First-principles data

ordered Si$_{0.5}$Sn$_{0.5}$ (space group R3m), -0.75% [11$\bar{2}$0] uniaxial strain | revPBE+D3(BJ) | electronic density of states near the Fermi level (within about 0.2 eV) 0.109 states/eV per atom
CuAlO$_{2}$ (copper aluminum oxide) (space group R3m) | DFT (PBE) | unit-cell edge length a 3.127 Å | lattice parameter c 16.28 Å | crystal density 4.427 g/cm^3 | avg. NN distance r$_{NN}$ 1.837 Å | closest interatomic contact involving copper 2.021 Å [lab value: CuAlO2 (delafossite, R-3m): density 5.06 g/cm³]
LaGaO$_{3}$ (lanthanum gallate) (space group Imma) | DFT (PBE) | unit-cell edge length a 5.543 Å | cell length b 7.863 Å | lattice parameter c 5.598 Å | crystal density 6.986 g/cm^3 | avg. NN distance r$_{NN}$ 2.082 Å | smallest first-neighbour distance of lanthanum 2.385 Å [lab value: LaGaO3 (perovskite, Pnma): density 7.208 g/cm³ (from unit-cell volume)]
calcium bismuth tantalum oxide (Ca$_{2}$BiTaO$_{6}$) (space group I4/m) | DFT-LDA | volume 13.5 Å3/atom
Gd-V-Fe compound GdV$_{2}$Fe$_{10}$ (space group Immm) | PBE+U | ΔE$_{f}$ -0.06 eV atom⁻¹
Rh-Co-Al compound RhCoAl$_{2}$ (space group P4/mmm) | SevenNet-0 (machine-learned potential) | lowest zone-center optical phonon frequency (negative if imaginary) 121.0 cm^-1
niobium chromium nitride (Nb$_{4}$CrN$_{5}$) (space group I4/mmm) | DFT (PBEsol) (remark: not the ground state) | volume 10.2 Å3/atom
ordered TiSi$_{0.875}$Ge$_{0.125}$ (space group P2/m) | PET-OMAD-S (machine-learned potential) (remark: doubtful; without LO-TO splitting) | ω$_{max}$(Γ) 375 cm^-1
HfSiC$_{2}$ (space group R3m), biaxial ε$_{∥}$ = +2.25%, (0001) plane | DFT (PBE) | calculated E$_{g}$ (direct) 1.361 eV
1T-tin diselenide, biaxial ε$_{∥}$ = -2%, (0001) plane | LDA+SOC | volume 24.3 Å3/atom [lab value: unstrained SnSe2 (P-3m1): volume 25.64 Å³/atom (diffraction)]
hexagonal close-packed zirconium, (10$\bar{1}$0) in-plane biaxial strain of +3%, no out-of-plane cell relaxation | DFT (PBE) (remark: without LO-TO splitting) | ω$_{max}$(Γ) 116 cm^-1
ordered MgS$_{0.25}$Se$_{0.5}$Te$_{0.25}$ (space group P3m1) | HSE03 | calculated E$_{g}$ 2.33 eV